DFT results

- InIr₂Er₂ (P4/mbm): DFT (r2SCAN) formation energy -0.81 eV/atom
- Heusler InNi₂Mg (221) (Fm-3m), nonmagnetic calculation: DFT (PBEsol) surface energy 1.50 J/m2
- SnZrTe₃ (Pnma): r2SCAN+rVV10 density 5.96 g/cm³, cohesive energy 4.12 eV/atom
- Al₁₂Mg₁₆Th (I-43m): DFT (r2SCAN) bulk modulus 56 GPa
- Sn₄Co₈Y₃ (P6₃mc): DFT (r2SCAN) (remark: the magnetic order is undecided) magnetic moment 0.00 μB/atom [experiment: saturation moment per atom = 0.1693 μB (polycrystal, 2 K, isothermal magnetisation)]
- scandium(III) sulfide (Sc₂S₃) (Fddd): the study of doping limits (r2SCAN, against HSE06's band edges) n-type doping limit below the conduction-band bottom -0.74 eV, p-type doping limit above the valence-band top 0.67 eV, lower doping limit -0.74 eV
- TaGa₁₁La₆O₂₈ (110) (C2): DFT (r2SCAN) surface energy 1.16 J/m2
- Ni₃Sr (R-3m): DFT (PBEsol) density 7.32 g/cm³, energy above competing phases 50 meV/atom, states at Fermi level 0.80 per eV per atom
- Ag₂KTe₂ (013) (P2₁/m): r2SCAN+rVV10 surface energy 0.44 J/m2
- Dy2PbTe (I41/amd), neutral Te vacancy, Te-rich: r2SCAN+rVV10 formation energy 4.60 eV
- Ir₆MnRe (P4/mmm): DFT (r2SCAN) shear modulus 212 GPa, Young's modulus 522 GPa
- Sn₃Cd₆K₂ (P-62m): r2SCAN+rVV10 density 5.94 g/cm³, energy above competing phases 32 meV/atom, cohesive energy 1.98 eV/atom, states at Fermi level 0.37 per eV per atom
- Cs₂GeSe₃ (C2/m): DFT (r2SCAN) magnetic moment 0.00 μB/atom
- La2SiAs (Cmcm): DFT (r2SCAN) density 5.56 g/cm³, energy above competing phases 34 meV/atom, cohesive energy 5.14 eV/atom, states at Fermi level 0.48 per eV per atom
- La₈Ge₃SbTe₄ (R-3m): r2SCAN+rVV10 surface energy of the lowest termination of the easiest face 0.66 J/m², work function of the lowest termination of the easiest face 3.37 eV
- RhNi₇Si₁₆ (Fm-3m): DFT (r2SCAN) formation energy -0.37 eV/atom
- CaGaSn (P63/mmc): DFT (r2SCAN) formation energy -0.59 eV/atom
- Al₆Sr₄O₁₃ (I-43m): DFT (r2SCAN) magnetic moment 0.00 μB/atom
- Tm₃N₂ (0001) (P-3m1): r2SCAN+rVV10 work function 4.26 eV
- Heusler FeCo₂Ge (110) (Fm-3m): RPBE (remark: on (110), O next to Fe, H to Co) barrier to splitting gaseous H2O in RPBE 0.57 eV, barrier to splitting adsorbed H2O in RPBE 0.76 eV, transition-state energy for splitting H2O in RPBE 0.57 eV
- Rh₆Sc₂B (Fm-3m): DFT (r2SCAN) volume 14.0 Å³/atom
- Sc5Hf3N8 (R-3m): DFT (PBEsol) volume 11.2 Å³/atom
- Zr₅Te₄ (I4/m): DFT (r2SCAN) bulk modulus 72 GPa
- marcasite-type nickel diantimonide: DFT (r2SCAN) magnetic moment 0.00 μB/atom